DFT results

orthorhombic Sn2SiGeO8 [Immm] | MACE-MPA-0 (machine-learned potential) | E_form: -1.97 eV/atom
Ga4Te2SeS, sheet | DFT-PBEsol | calculated band gap E_g: 1.44 eV
cubic AlCdAgSc [F-43m], (1 1 0)-oriented surface, 4.7 Å film | DFT-PBEsol | average nearest-neighbor distance: 2.858 angstrom | film thickness t from the outermost nuclear positions: 3.007 angstrom | min. internuclear distance: 2.825 angstrom
InAgCs2Cl6 double perovskite [Fm-3m] | DFT-PBEsol | E_form: -1.45 eV/atom
triclinic Al3Ga2InP6 [P1] | DFT-PBEsol | mean atomic volume: 21.1 Å3/atom
Janus SnSSe [P3m1], atomically thin sheet, 2 layers | PBE+D3(BJ) | calculated band gap E_g: 0.81 eV [experimental value: SnSSe (alloy, P-3m1): band gap 1.59 eV (nanostructure, diffuse reflectance)]
monoclinic ordered Hf0.5Ti0.5Si [P21/m], Sb replacing Si (Sb_Si) (next to 4 Hf, 2 Si and 3 Ti), 1 in 16 | DFT-PBE | ΔE_sub: 2.08 eV
hexagonal YSi2, (11-20)-oriented surface, 6.1 Å film | DFT-PBEsol | DOS near E_F (about ±0.2 eV): 0.387 states/eV per atom